Q: What does MS-PBEl give for RhRuHf₂ (Fm3̄m, no. 225)?
A: The electronic DOS in a window of about ±0.2 eV centered on the Fermi energy is 0.755 states/eV per atom.

Q: What does HSE12s give for Pt4Ag6LiAu (I4/mmm)?
A: The V/N is 16.3 Å³ per atom.

Task: estimate the r2SCAN+D3(BJ) result for Hf₃SeS₅ (R3, no. 146).
Answer: wavenumber of the lowest-lying optical phonon at the Brillouin zone centre (negative if imaginary) 57.55 1/cm

Q: What does hybrid DFT (HSE06) give for Re₃TaTi₂ (P3m1, no. 156)?
A: The computed band gap E_g is 0.00 eV.

Q: What does PET-OMat-S (machine-learned potential) give for Cu₂InYTe₄ (P2/m, no. 10)?
A: The ΔH_f is -0.49 eV/atom.

Q: What does DFT-LDA give for InAuCa₂ (P4/mmm, no. 123)?
A: The ΔH_f is -0.69 eV/atom.

Q: What does PET-OMat-S (machine-learned potential) give for Al₂InB₂As₅ (R3m, no. 160) (applied [112̄0]–[0001] shear of +1.12%) (remark: without LO-TO splitting)?
A: The highest optical phonon frequency at Γ is 613 1/cm.

Q: What does PET-OMAD-S (machine-learned potential) give for gallium(II) oxide (Immm, no. 71) (at a pressure of 2 GPa)?
A: The V/N is 13.2 Å³ per atom.

Task: estimate the r2SCAN+rVV10 result for MoSnS₃Te (P3m1, no. 156).
Answer: V/N 23.3 Å³ per atom

Task: estimate the DFT-LDA result for BeLiAs (P4/nmm, no. 129) (under biaxial strain of +3% in the (100) plane).
Answer: V/N 14.4 Å³ per atom
Experimentally, unstrained BeLiAs (P4/nmm) has a volume of 14.57 Å³/atom (diffraction).

Task: estimate the WC result for CdMg₃Te₂S₂ (Cmm2, no. 35).
Answer: electron effective mass 0.19 m_0

Q: What does DFT-LDA give for Ru₂BaBP (I4mm, no. 107)?
A: The electronic DOS in a window of about ±0.2 eV centered on the Fermi energy is 0.245 states/eV per atom.

Task: estimate the HSE12s result for Al₄SbBi₃ (P4̄3m, no. 215).
Answer: computed band gap E_g 0.81 eV

Q: What does r2SCAN0 give for BiYOS₂ (Ima2, no. 46) (remark: doubtful: it includes the strain energy of another functional's geometry)?
A: The excess enthalpy over a mechanical mixture of Ibam Bi₂OS₂ and Ibam Y₂OS₂ is -3.083 meV/atom.

Q: What does PET-OMat-S (machine-learned potential) give for IrNaTe₂ (P6₃/mmc, no. 194)?
A: The V/N is 26.6 Å³ per atom.

Q: What does hybrid DFT (HSE06) give for InPt₂Zr (Pmmm, no. 47)?
A: The V/N is 18.5 Å³ per atom.

Task: estimate the TASK result for NbK₃O₄ (I4/mmm, no. 139) (remark: doubtful).
Answer: electron effective mass 0.57 m_0

Task: estimate the DFT (PBEsol) result for RuHf₂Si₂ (Immm, no. 71).
Answer: electronic DOS in a window of about ±0.2 eV centered on the Fermi energy 0.480 states/eV per atom, shear modulus (VRH average) 106.4 GPa, Young's modulus (Voigt–Reuss–Hill average) 269.1 GPa, VRH Poisson's ratio 0.265, polycrystalline P-wave velocity 5.581 km s⁻¹ and polycrystalline transverse sound velocity 3.157 km s⁻¹

Task: estimate the r2SCAN+D3(BJ) result for monoclinic diarsenic tritelluride (uniaxially strained by -4.5% along [001]).
Answer: V/N 28.4 Å³ per atom
Measurements on unstrained As2Te3 (C2/m) find a volume of 28.35 Å³/atom (300 K, diffraction).

Task: estimate the RPA@r2SCAN result for D022 titanium trialuminide.
Answer: ΔH_f -0.40 eV/atom
When it is measured, the formation enthalpy is -34 kcal/mol.

Task: estimate the DFT (r2SCAN) result for CuRh₅ (P4/mmm, no. 123) (at a pressure of 12 GPa).
Answer: wavenumber of the lowest-lying optical phonon at the Brillouin zone centre (negative if imaginary) 100.4 1/cm

Task: estimate the vdW-DF-cx result for HfAlC2 (P4/mmm) (-1.2% uniaxial strain along [001]).
Answer: electronic DOS in a window of about ±0.2 eV centered on the Fermi energy 0.594 states/eV per atom, Fermi-surface average of v_F 4.441 10⁵ m/s, E_strain 1.666 meV/atom and uniaxial stress (tension positive) -3.970 GPa

Q: What does SCAN give for CaFe2As2 (P-3m1) (remark: not the ground state)?
A: The electronic DOS in a window of about ±0.2 eV centered on the Fermi energy is 0.536 states/eV per atom, the spin polarisation near the Fermi level is -14.72 % and the largest local magnetic moment (spin contribution) is 2.949 Bohr magnetons.
Experimentally, CaFe2As2 (orthorhombic low-temperature phase, Fmmm) has an ordered moment of 0.8 μB (single crystal, for Fe, neutron diffraction).

Q: What does DFT (PBEsol) give for Zr2BTe (P63/mmc)?
A: The V/N is 18.7 Å³ per atom.

Task: estimate the hybrid DFT (HSE06) result for WPtPbO₆ (P312, no. 149).
Answer: ΔH_f -1.35 eV/atom

Q: What does Stillinger-Weber (force field) give for HgCd₅Se₆ (P3m1, no. 156)?
A: The V/N is 27.8 Å³ per atom.

Task: estimate the DFT (PBEsol) result for NiSi₂P₃ (Imm2, no. 44) (+3% axial strain along [100] at fixed cross-section).
Answer: electronic DOS in a window of about ±0.2 eV centered on the Fermi energy 0.275 states/eV per atom and uniaxial stress (tension positive) 4.898 GPa

Task: estimate the optPBE-vdW result for CmNi₂ (Fd3̄m, no. 227) (remark: not the ground state).
Answer: electronic DOS in a window of about ±0.2 eV centered on the Fermi energy 0.434 states/eV per atom, spin polarisation near the Fermi level -2.37 % and largest local magnetic moment (spin contribution) 6.633 Bohr magnetons

Task: estimate the MACE-MPA-0 (machine-learned potential) result for MoWCd₂N₄ (P6̄m2, no. 187).
Answer: ΔH_f -0.01 eV/atom

Task: estimate the PET-MAD-S 1.6 (machine-learned potential) result for Zr₂Hf₄Mg₃ (P1̄, no. 2) (at a pressure of 2 GPa).
Answer: wavenumber of the lowest-lying optical phonon at the Brillouin zone centre (negative if imaginary) 75.06 1/cm

Task: estimate the hybrid DFT (HSE06) result for TaAlCa₂O₆ (Fm3̄m, no. 225).
Answer: mass density 5.662 g/cc, avg. NN distance r_NN 2.051 angstrom, unit-cell edge length a 7.666 angstrom and average distance from the Ca site to its 12 nearest neighbors 2.711 angstrom

Q: What does DFT (r2SCAN) give for ordered Ge₀.₅Si₀.₅C (R3m, no. 160) (+1% axial strain along [0001] at fixed cross-section)?
A: The E_strain is 1.642 meV/atom and the uniaxial stress (tension positive) is 4.616 GPa.